r2SCAN meta-GGA predicts that the (001) surface of Bi<sub>3</sub>Cl<sub>4</sub>O<sub>4</sub>Sm in Pmm2, orthorhombic has a surface energy σ of 0.10 J/m².
r²SCAN+U, scaled to measurement gives F<sub>2</sub>KMg<sub>2</sub>NaO<sub>10</sub>Si<sub>4</sub> in C2/m, monoclinic a r2SCAN+U-derived photon energy of Mn(II) emission of 1.79 eV.
r²SCAN, against HSE06's band edges predicts that Na at the Ca position (NaCa) in AgCa<sub>2</sub>O<sub>6</sub>Ta in P2<sub>1</sub>/m, monoclinic has a depth of the donor charge transition level from the CBM of 0.50 eV, a trap depth of the deepest defect level, relative to the nearest band edge of 0.75 eV and an acceptor transition level of the dopant relative to the valence-band maximum of 1.18 eV.
r2SCAN meta-GGA gives La3V2N6 in I4/mmm an elongation of the equilibrium crystal habit of 1, a flatness of the Wulff polyhedron of 1.47, a largest {hkl} Wulff area fraction of 37 %, a weighted surface energy γ̄ (Wulff shape) of 1.12 J/m², a nanoparticle formation energy (size 5 nm) of -1.404 eV atom⁻¹ and a degree of sphericity of the equilibrium crystal habit of 0.91.
r2SCAN meta-GGA predicts that GdHg in Pm-3m, cubic has an atomic volume of 26.0 Å^3/atom. When it is measured, the volume is 25.72 Å³/atom (diffraction).
r2SCAN meta-GGA gives GaInO<sub>4</sub>Zn in R3m, rhombohedral an electronic contribution to the dielectric constant from r2SCAN of 4.08. In the lab, GaInO4Zn (phase not stated) shows an electronic permittivity of 3.6.
r²SCAN+rVV10 predicts that YAuTe2 in P3m1 (remark: with most of the surface rearranged) has an elongation of the equilibrium crystal habit of 1.
r2SCAN meta-GGA gives CdHg<sub>2</sub> in I4/mmm, tetragonal a bulk modulus of 40 GPa.
r2SCAN meta-GGA gives Ag2CdSiS4 in Pc an atomic volume of 22.3 Å^3/atom.
r2SCAN meta-GGA predicts that AlAsCdSe in Pca2<sub>1</sub>, orthorhombic has an atomic volume of 25.4 Å^3/atom.
r2SCAN meta-GGA gives monoclinic FeGeU a modulus of rigidity of 59 GPa and an elastic modulus (E) of 147 GPa.
r²SCAN, against HSE06's band edges predicts that Ru at the B position (RuB) in B<sub>7</sub>Mg in Imma, orthorhombic has a depth of the donor charge transition level from the CBM of 0.50 eV, an acceptor ionization energy ΔE<sub>A</sub> from the valence band edge of 1.82 eV and a trap depth of the deepest defect level, relative to the nearest band edge of 0.51 eV.